DFT results

tetragonal La2NiTiO6 (space group P4/mmm, no. 123), at 6 GPa by PET-OMat-S (machine-learned potential) => mean atomic volume 11.8 Å^3/atom
orthorhombic MgTiO3 (magnesium titanium trioxide) (space group Imma, no. 74) by DFT (PBEsol) => mean atomic volume 10.1 Å^3/atom; vs experiment: MgTiO3 (R-3): volume = 10.26 Å³/atom (diffraction)
monoclinic W3MoO12 (space group Cm, no. 8), -1.2% uniaxial strain along [100] by DFT (PBEsol) => mean atomic volume 13.9 Å^3/atom
zinc-blende ZnSe (space group F-43m), +3.6% biaxial strain in the (001) plane by PET-MAD-S 1.6 (machine-learned potential) => mean atomic volume 23.4 Å^3/atom; vs experiment: unstrained ZnSe (F-43m): volume = 22.76 Å³/atom (diffraction)
β-Ag8SnSe6, +3% biaxial strain in the (001) plane by DFT (r2SCAN) => mean atomic volume 23.7 Å^3/atom; vs experiment: unstrained Ag8SnSe6 (Pmn21): volume = 22.80 Å³/atom (diffraction)
cubic WCrO6 (space group Fm-3m, no. 225) by CHGNet 0.3.0 (machine-learned potential) => mean atomic volume 13.2 Å^3/atom
KMgH3 (space group Pm-3m), +0.75% biaxial strain in the (001) plane by DFT (PBEsol) => mean atomic volume 12.6 Å^3/atom; vs experiment: unstrained KMgH3 (Pm-3m): volume = 13.04 Å³/atom (diffraction)
YHf2Zr (space group Pmm2), +2.4% uniaxial strain along [001] by DFT (PBE) => mean atomic volume 24.9 Å^3/atom